DFT results

According to DFT-r2SCAN, tetragonal hafnium silicon selenide (space group P4/nmm) (remark: without LO-TO splitting) has a top optical phonon of 342 cm⁻¹.

At the DFT (LDA) level, monoclinic ordered Ge₀.₅Si₀.₅O₂ (space group P2₁) (+3% (001) biaxial strain) shows a mean in-plane stress, positive in tension of 1.231 GPa.

According to DFT-PBE, lithium fluoride (+1% strain applied along the [001] axis) has a static permittivity of 10.6. Experimentally, unstrained LiF (Fm-3m) has a static permittivity of 9.27 (293 K, at 1 MHz).

At the DFT-PBEsol level, orthorhombic Ta₂S₅ (space group Pmmn) shows a calculated smallest direct gap of 1.097 eV.

According to DFT-PBEsol, rhombohedral Ta₂Si₃C₅ (space group R3m) has an energy of formation of 0.28 eV per atom.

According to HSE06@PBE, triclinic ordered LiAl₀.₂₅Ga₀.₇₅O₂ (space group P1) has a calculated smallest direct gap of 5.454 eV.

According to revPBE, a sheet of niobium(IV) selenide (-1.2% in-plane uniaxial strain perpendicular to the shortest lattice vector) has a work function of 5.43 eV.

According to DFT-PBEsol, BaSnZrNbO6 (space group F-43m) has a volume of 13.8 Å³ per atom.

According to DFT-PBEsol, rutile hafnium(IV) oxide (+1% strain applied along the [110] axis) has a hole mass (harmonic mean over directions) of 1.998 m_e, an energy relative to the unstrained cell of 1.424 meV/atom and a uniaxial stress, positive in tension of 3.996 GPa.

At the DFT-PBEsol level, rhombohedral ordered Sn₀.₇₅Si₀.₂₅O₂ (space group R3̄) (+1.6% (0001) biaxial strain) (remark: doubtful) shows a static permittivity of 26.3.

According to PET-OMat-S (machine-learned potential), TiFe2 (space group C2/m) (remark: not the ground state) has a bulk modulus of 143 GPa. Experimentally, TiFe2 (P63/mmc) has a bulk modulus of 193 GPa (powder, energy-dispersive XRD in diamond anvil cell).

According to DFT-PBEsol, InBN2 (space group P3m1) (on the lattice of GaBN2) has a calculated band gap of 1.52 eV.

At the PW91 level, trigonal ordered Ga₀.₅Al₀.₅N (space group P3m1) (+1% (0001) biaxial strain) (remark: doubtful: it includes the strain energy of another functional's geometry) shows an energy relative to the unstrained cell of -6.232 meV/atom.

According to PET-OMat-S (machine-learned potential), orthorhombic ordered Mn₂In₀.₅Al₀.₅B₂ (space group Cmmm) (remark: doubtful: it relaxed to a cell whose proportions differ from the given one's by over 8%; without LO-TO splitting) has a top optical phonon of 930 cm⁻¹.

At the PBE+D4 level, zinc-blende boron nitride shows a volume of 5.9 Å³ per atom. Measurements on it find a volume of 5.91 Å³/atom (diffraction).

At the revTPSS level, SnSiO4 (space group Cmmm) (-1.5% biaxial strain in the (001) plane) shows a lowest optical phonon at the zone centre (negative if imaginary) of 117.9 cm⁻¹.

At the PBE+SOC level, L12 scandium trialuminide (space group Pm3̄m) shows a density of states within about 0.2 eV of the Fermi level of 0.330 states/eV per atom and a mean Fermi velocity of 7.301 10⁵ m/s.

At the DFT-r2SCAN level, TaN (space group P-62m) (+1.5% biaxial strain in the (10-10) plane, other dimensions held) shows a density of states within about 0.2 eV of the Fermi level of 0.090 states/eV per atom and a mean in-plane stress, positive in tension of 11.11 GPa.

At the DFT-r2SCAN level, MgTaNbO6 (space group P-421m) (-2.4% uniaxial strain along [001]) (remark: without LO-TO splitting) shows a top optical phonon of 886 cm⁻¹.

At the PET-MAD-S 1.6 (machine-learned potential) level, YLuAl4C4 (space group P4/m) (remark: without LO-TO splitting) shows a top optical phonon of 1066 cm⁻¹.

At the DFT-r2SCAN level, orthorhombic Mg₆SeTe₅ (space group Cmmm) shows a lattice constant a of 5.872 Å, a lattice constant b of 17.65 Å, a lattice constant c of 5.873 Å, a density of 4.709 g/cm³, a mean distance to the nearest neighbour of 2.869 Å and a shortest distance from Te to its first shell of neighbours of 2.906 Å.

At the HSE06@PBE level, Hf5S6Se4 (space group P-3m1) (P-3m1 order with 20% unlike pairs) shows a calculated band gap of 0.93 eV. Experiment gives HfS1.2Se0.8 (alloy, CdI2-type layered hexagonal, P-3m1) a band gap of 1.66 eV (300 K, optical absorption).

According to DFT-PBE, tetragonal ordered PbZr₀.₅Ti₀.₅O₃ (space group P4mm) (remark: without LO-TO splitting) has a top optical phonon of 794 cm⁻¹.

At the DFT-PBE level, trigonal VTa₂NbN₄ (space group P3m1) (lattice fixed to that of ZrTa₂NbN₄) shows a density of states within about 0.2 eV of the Fermi level of 0.397 states/eV per atom, a spin polarisation near the Fermi level of 10.56 % and a largest spin moment on one atom of 0.202 μB.